{"compound": "VGaRu2", "space_group": "P4/mmm", "method": "r²SCAN", "average volume per atom [Å3/atom]": 13.4}
{"compound": "CuAl3", "space_group": "P4/nmm", "method": "r²SCAN", "average volume per atom [Å3/atom]": 14.6}
{"compound": "AgMgInSe3", "space_group": "Cm", "method": "PET-OMat-S (machine-learned potential)", "average volume per atom [Å3/atom]": 28.3}
{"compound": "ZnSn4SeTe4", "space_group": "I4mm", "method": "HSE06", "average volume per atom [Å3/atom]": 29.8}
{"compound": "SnO2", "space_group": "C2/m", "expt.": "SnO2 (P42/mnm): volume 11.91 Å³/atom (diffraction)", "method": "PET-OMat-S (machine-learned potential)", "average volume per atom [Å3/atom]": 14.6}
{"compound": "Ta2Mo", "space_group": "P4/mmm", "method": "MACE-MPA-0 (machine-learned potential)", "average volume per atom [Å3/atom]": 17.4}
{"compound": "TiIrRhAl", "space_group": "I-4m2", "method": "vdW-DF3-opt2", "average volume per atom [Å3/atom]": 14.2}
{"compound": "LiCuInAlTeS3", "space_group": "P1", "method": "PBEsol", "average volume per atom [Å3/atom]": 22.0}